Simulation summary

| compound | space group | system | functional | remark | result | lab value |
|---|---|---|---|---|---|---|
| BCl | P4_2/nmc, tetragonal | - | HSE06+BSE | - | EB of the lowest-lying direct exciton 2.562 eV; spectral position of the lowest-energy bright exciton 3.076 eV | - |
| SnGa2MgAs4 | I-42m, tetragonal | - | EV93 | - | hole conductivity effective mass (directional harmonic mean) 0.168 m₀ | - |
| Pt3Cd2 | C2/m | - | DFT (LDA) | - | density of electronic states g(E) within roughly 0.4 eV on either side of the Fermi level 0.557 states/eV per atom | - |
| ordered BeZnS0.5Te1.5 | Pm, monoclinic | - | PET-OMat-S (machine-learned potential) | - | bulk modulus B 53 GPa | - |
| CaPdAg4 | F-43m | +1% biaxial strain in the (111) plane, other dimensions held | DFT (LDA) | - | density of electronic states g(E) within roughly 0.2 eV on either side of the Fermi level 0.276 states/eV per atom | - |
| FeCo2MnN | P4/mmm, tetragonal | - | DFT-HSE06 | - | total magnetic moment per atom 2.0 μ_B/atom | - |
| MgSc2S4 | R3m, rhombohedral | - | SevenNet-l3i5 (machine-learned potential) | - | E_f -1.7 eV atom⁻¹ | - |
| AlGa2Pt2 | P-3m1, trigonal | on the lattice of Ni2Ga2Al | DFT (LDA) | - | density of electronic states g(E) within roughly 0.2 eV on either side of the Fermi level 0.153 states/eV per atom | - |
| PtBaP2 | P2/m, monoclinic | - | DFT-PBEsol | - | density of electronic states g(E) within roughly 0.2 eV on either side of the Fermi level 0.107 states/eV per atom; shear modulus (VRH average) 39.30 GPa; aggregate Young's modulus Y (VRH) 100.7 GPa; Drude plasma energy ħω_p averaged over directions 2.082 eV; direction-averaged ρλ 72.30 10⁻¹⁶ Ω m²; VRH Poisson's ratio 0.281 | - |
| ordered SrZn0.5Hg1.5Al2 | Amm2, orthorhombic | - | DFT-HSE06 | - | density of electronic states g(E) within roughly 0.4 eV on either side of the Fermi level 0.288 states/eV per atom; highest zone-center phonon frequency of the computed cell 267.6 cm^-1; mixing enthalpy with respect to I4/mmm SrZn2Al2 and I4/mmm SrHg2Al2 -10.90 meV atom⁻¹ | - |
| GaGe2Bi | I-42d, tetragonal | - | DFT-PBEsol | - | density of electronic states g(E) within roughly 0.2 eV on either side of the Fermi level 0.109 states/eV per atom; shear modulus (VRH average) 26.25 GPa; aggregate Young's modulus Y (VRH) 67.29 GPa; elastic tensor component C11 75.70 GPa; elastic tensor component C12 39.00 GPa; elastic tensor component C13 38.71 GPa | - |
| Al3Ru4Zr | P4/mmm, tetragonal | - | DFT-HSE06 | - | elastic tensor component C33 383.6 GPa; elastic tensor component C44 99.51 GPa; VRH Poisson's ratio 0.285; longitudinal sound velocity vl (polycrystalline) 6.498 km s⁻¹; polycrystalline transverse sound velocity 3.565 km s⁻¹; elastic-constant Debye temperature TD 489.2 K | - |
| NbTa4Mo | P3m1 | - | PET-OMat-S (machine-learned potential) | - | shear modulus (VRH average) 31.97 GPa; aggregate Young's modulus Y (VRH) 90.87 GPa; elastic tensor component C11 230.8 GPa; elastic tensor component C12 172.7 GPa; elastic tensor component C13 174.2 GPa; elastic tensor component C33 223.3 GPa | - |
| ordered MgNbI0.5Br3.5 | Cm, monoclinic | - | r2SCAN+D3(BJ) | - | E_f -1.3 eV atom⁻¹ | - |
| PdPtFeTa | I-4m2, tetragonal | -2% biaxial strain in the (001) plane | MS1 | - | density of electronic states g(E) within roughly 0.2 eV on either side of the Fermi level 0.445 states/eV per atom; average electron speed at the Fermi level 4.221 10⁵ m/s; spin polarization ratio near the Fermi energy -25.70 %; largest atomic spin magnetic moment 2.176 μ_B; E_strain 14.38 meV atom⁻¹; mean in-plane stress σ∥ (positive = tensile) -8.019 GPa | - |
| ordered In0.5Ga0.25Al0.25Se | C2, monoclinic | +3% biaxial strain in the (001) plane | DFT-PBEsol | - | E_strain 6.726 meV atom⁻¹; mean in-plane stress σ∥ (positive = tensile) 1.245 GPa | - |
| Ti4N3 | Cmmm | -2.25% uniaxial strain along [010] | MACE-MPA-0 (machine-learned potential) | - | E_strain 5.352 meV atom⁻¹; axial stress under uniaxial loading (tensile positive) -7.090 GPa | - |
| Au2MgCa | P4/mmm, tetragonal | +3.6% shear strain between [100] and [001] | DFT-HSE06 | without LO-TO splitting | highest Γ-point phonon frequency 233 cm^-1 | - |
| TaRbAs2 | I-42d, tetragonal | - | DFT-HSE06 | - | computed Eg (direct) 0.857 eV | - |
| CdPb2S3 | Immm, orthorhombic | - | DFT-PBEsol | without LO-TO splitting | highest Γ-point phonon frequency 235 cm^-1 | - |
| rhombohedral bismuth | - | - | DFT-HSE06 | - | atomic volume 36 Å3/atom | volume = 35.38 Å³/atom (diffraction) |
| Hf3CN2 | P-3m1 | - | DFT-r2SCAN | - | ρ × λ parallel to the c axis 9.393 10⁻¹⁶ Ω m² | - |
| ordered IrBiTe0.25Se0.75 | R3, rhombohedral | - | DFT-PBEsol | - | electron effective mass 0.38 m₀ | - |
| ordered SrNiRuSi0.5Ge1.5 | C2, monoclinic | - | DFT-PBEsol | - | atomic volume 18 Å3/atom | - |